Calculations on Au₂KP (space group I4̄2d) (-1.5% biaxial strain in the (001) plane) with GGA-PBEsol yield a mean atomic volume of 29.3 Å3/atom.

With GGA-PBEsol, we obtain for ordered Hg₀.₄Zn₀.₆Te (space group R3m) (remark: doubtful: the gap is so narrow that the bands may be crossed or inverted) a calculated energy gap of 0.11 eV.

With HSE, we obtain for NbHf₂S₅Te (space group P3m1) a density of states within about 0.2 eV of the Fermi energy of 0.251 states/eV per atom.

With r²SCAN, we obtain for Al₄GaAs₂Sb₃ (space group I4̄m2) (-1.5% biaxial strain in the (001) plane, other dimensions held) (remark: doubtful) an average electron effective mass of 0.28 mₑ.

Calculations on PdTa₂Si₂ (space group P4/mbm) (on the lattice of Hf2PdSi2) with BEEF-vdW yield a density of states within about 0.2 eV of the Fermi energy of 0.650 states/eV per atom.

Calculations on AgCoCaSi₂ (space group I4̄m2) (on the lattice of CaCoCuSi2) with HSE yield a v_t (polycrystal) of 3.643 km s⁻¹ and a θ_D from the mean sound velocity of 485.6 K.

Calculations on Sn3Ge5S8 (space group Cm) (Cm order with 25% unlike pairs) with MACE-MPA-0 (machine-learned potential) yield an E_form of -0.28 eV per atom.

With GGA-PBEsol, we obtain for elpasolite GaKCs₂F₆ a Poisson's ratio ν_H in the Hill approximation of 0.291, a longitudinal wave speed c_L in a polycrystal of 3.753 km s⁻¹, a v_t (polycrystal) of 2.039 km s⁻¹ and a θ_D from the mean sound velocity of 258.9 K.

Calculations on In₂CaI₄ (space group C2/m) with GGA-PBEsol yield a ρ of 4.771 g/cm³, an average nearest-neighbor distance of 3.135 angstrom, a cell length a of 14.87 angstrom, a unit cell dimension b of 4.549 angstrom, a length of lattice vector c of 9.852 angstrom and a β (conventional cell) of 125.7 degrees.

With GGA-PBEsol, we obtain for FeLa₃O₆ (space group Cmc2₁) (spins ferromagnetic) a magnetization M of 0.50 μ_B/atom.

With r²SCAN, we obtain for BaSF (space group C2/m) an E_form of -2.96 eV per atom.

Calculations on HgCd5S2Te4 (space group P3m1) with LDA yield a calculated energy gap of 0.00 eV.

With HSE, we obtain for InRhU (space group P6̄2m) (+1% biaxial strain in the (0001) plane) a calculated energy gap of 0.00 eV.

With BEEF-vdW, we obtain for InAg₂CuBa (space group I4mm) a density of states within about 0.2 eV of the Fermi energy of 0.482 states/eV per atom.

Calculations on B4P3As (space group I-42m) with PET-OMat-S (machine-learned potential) yield a mean atomic volume of 12.3 Å3/atom.

With r²SCAN, we obtain for GaAlCu₃NiHf₂ (space group P3m1) (+0.75% biaxial strain in the (0001) plane) a mean atomic volume of 14.8 Å3/atom.

Calculations on PdNa₂S₂ (space group Cmc2₁) with PET-OMat-S (machine-learned potential) yield a bulk modulus K of 39 GPa.

With AM05, we obtain for Zn₃Mg₂S₄Se (space group I4̄m2) an E_form of -0.93 eV per atom.

With GGA-PBEsol, we obtain for AlCu₂BS₄ (space group P1) an average electron effective mass of 0.48 mₑ.

With HSE, we obtain for HfLaPO₆ (space group P312) an E_form of -3.07 eV per atom.

Calculations on Al₈Cu (space group I4/mmm) with EAM (force field) yield a polycrystalline shear modulus in the Voigt-Reuss-Hill approximation of 33.55 GPa, a Young's modulus E in the Hill approximation of 89.41 GPa, an elastic stiffness c11 of 136.1 GPa, an elastic stiffness c12 of 58.56 GPa, an elastic stiffness c13 of 71.55 GPa and an elastic stiffness c33 of 125.6 GPa.

Calculations on RhTi (space group P4/mmm) (-1% biaxial strain in the (001) plane) with r²SCAN yield an out-of-plane strain normal to (001) of 1.231 %.

With SevenNet-0 (machine-learned potential), we obtain for ordered PtS₀.₅Se₀.₅ (space group P4̄m2) a mean atomic volume of 20.6 Å3/atom.

With M11, we obtain for Cd₂Mg₂RbKCs₂Sb₄ (space group Fmm2) a calculated energy gap of 4.81 eV.

Calculations on OsBa₃Sb₂O₆ (space group P3̄m1) with LDA (remark: doubtful: it includes the strain energy of another functional's geometry) yield an E_form of -1.94 eV per atom.

With MACE-MPA-0 (machine-learned potential), we obtain for Ta5WCo4 (space group P4/mmm) a mean atomic volume of 14.8 Å3/atom.

Calculations on Zn₁₁Ca₂Ba (space group Immm) with r²SCAN yield a density of states within about 0.4 eV of the Fermi energy of 0.328 states/eV per atom.

With GGA-PBEsol, we obtain for TiK₂N₂ (space group P3̄m1) (+2.4% biaxial strain in the (0001) plane, other dimensions held) a density of states within about 0.2 eV of the Fermi energy of 0.472 states/eV per atom, a ΔE vs. the undeformed cell of 11.13 meV atom⁻¹ and an average of the two in-plane principal stresses (tension taken as positive) of 3.973 GPa.

Calculations on As₂SSe₂ (space group R3̄m) (+2.4% uniaxial strain along [11-20]) with TM yield an average electron effective mass of 0.15 mₑ.

Calculations on Ti₃Zr₂Ge₄ (space group P2₁/c) with PET-OMat-S (machine-learned potential) yield a mean atomic volume of 17.2 Å3/atom.

Calculations on paramontroseite VO₂ (-2.4% biaxial strain in the (010) plane) with r²SCAN yield a mean atomic volume of 10.1 Å3/atom. Experiment gives unstrained VO2 (Pnma) a volume of 11.21 Å³/atom (diffraction).

Calculations on Pt₂Mo (space group Immm) (+1% biaxial strain in the (010) plane) with SevenNet-l3i5 (machine-learned potential) yield a ΔE vs. the undeformed cell of 2.067 meV atom⁻¹ and an average of the two in-plane principal stresses (tension taken as positive) of 2.085 GPa.